Simulation summary

HISS gives AlAg2 (I4/mmm) a calculated bandgap of 0.00 eV. DFT (PBEsol) predicts that tellurium(IV) oxide (C2) (P = 1.5 GPa) (remark: without LO-TO splitting) has a highest Γ-point phonon frequency of 708 1/cm. Experiment gives TeO2 (P43212) at ambient pressure a highest zone-centre phonon of 786 cm⁻¹ (single crystal, 85 K, Raman scattering). r2SCAN meta-GGA gives InAl4As2Sb3 (Cm) (uniaxial strain ∥ [010]: -2%) (remark: without LO-TO splitting) a highest Γ-point phonon frequency of 348 1/cm. vdW-DF3-opt2 gives ScAsS (P4/nmm) a ΔHf of -1.50 eV/atom. EAM (force field) gives Ti4W5 (P-3m1) a bulk modulus K of 222 GPa. rVV10 predicts that HfPt2Se4Te2 (P-3m1) has an atomic volume of 25.1 Å3/atom. DFT (PBEsol) predicts that magnesium gallium oxide (Cmcm) has an atomic volume of 9.4 Å3/atom. rVV10 predicts that Hf2TiTe6 (P-3m1) (biaxially strained by +2% in the (0001) plane) has a calculated bandgap of 0.00 eV. DFT (PBEsol) gives Pd3Al (I4/mmm) a C13 of 175.9 GPa, a C33 of 225.5 GPa, a C44 of 89.05 GPa, an orientationally averaged unscreened plasma frequency of 5.465 eV, a basal-plane Drude plasma energy ħω_p of 4.966 eV and a c-axis Drude plasma frequency of 6.345 eV. HSE06 hybrid DFT gives ZnPb2HgS4 (P-42m) a calculated bandgap of 1.30 eV. DFT (PBEsol) gives ScZrSnN (P-3m1) a density of states within about 0.2 eV of the Fermi energy of 0.328 states/eV per atom, a Hill shear modulus of 82.55 GPa, an isotropic Young's modulus in the Voigt–Reuss–Hill (VRH) scheme of 205.7 GPa, a C11 of 240.9 GPa, a C12 of 83.96 GPa and a C13 of 78.44 GPa. MACE-MPA-0 (machine-learned potential) predicts that MgTiZnPt (F-43m) has an atomic volume of 15.8 Å3/atom. r2SCAN meta-GGA predicts that Ca2ZnO3 (P21/m) has an atomic volume of 12.4 Å3/atom. DFT (PBEsol) predicts that BaPb2SnTe4 (P4/mmm) has a bulk modulus K of 40 GPa. r2SCAN meta-GGA predicts that wurtzite GaN (P63mc) (+2.4% uniaxial strain along [1-100], other dimensions held) has a strain energy of 6.889 meV atom⁻¹ and a uniaxial stress (+ tensile, − compressive) of 8.249 GPa. SevenNet-0 (machine-learned potential) gives VNi6Bi (P4/mmm) (-1% biaxial strain in the (001) plane) a strain energy of 1.730 meV atom⁻¹ and a ⟨σ∥⟩ (tension positive) of -2.303 GPa. r2SCAN+rVV10 predicts that ZrV2S2Se4 (C2/m) has a calculated density of 4.989 g/cm3, a nearest-neighbor distance averaged over all atoms of 2.457 angstrom, a lattice parameter a of 13.61 angstrom, a lattice parameter b of 3.478 angstrom, a lattice parameter c of 8.479 angstrom and a conventional unit-cell parameter β of 108.1 °. DFT (PBEsol) predicts that MgPb3Sn2Se6 (P3m1) has a lowest optical-branch frequency at the BZ center (negative for an imaginary mode) of 30.61 1/cm. r2SCAN meta-GGA gives W2RuNi (Pmm2) (+2% strain along [001], no Poisson relaxation) a nearest-neighbor distance averaged over all atoms of 2.667 angstrom, a shortest W–neighbor distance in the first coordination shell of 2.650 angstrom and a maximum first-shell bond length around tungsten of 2.829 angstrom. r2SCAN meta-GGA predicts that wurtzite InP (P63mc) has a bulk modulus K of 67 GPa. In experiments on InP (zincblende, F-43m), the bulk modulus is 71.1 GPa (300 K, derived from measured elastic constants, ultrasonic wave velocity). HSE06 hybrid DFT gives Cr3Si-type Nb3Si (uniaxial strain ∥ [110]: +0.5%) (remark: doubtful: the cells may differ in a second way, such as a distortion that only some of them made, so their differences needn't come from the stated change) an atomic volume of 16.4 Å3/atom. As measured, unstrained Nb3Si (Pm-3m) has a volume of 18.79 Å³/atom (diffraction). evGW@r2SCAN gives BeO (P42/mnm) (+2% biaxial strain in the (110) plane) a calculated smallest direct gap of 10.69 eV. Experimentally, unstrained BeO (P63mc) has a band gap of 10.6 eV. DFT (PBEsol) predicts that AgHBrI (Pm) has a calculated bandgap of 0.57 eV. SevenNet-0 (machine-learned potential) gives Fe3Co4Ga (P4/mmm) a ΔHf of -0.11 eV/atom.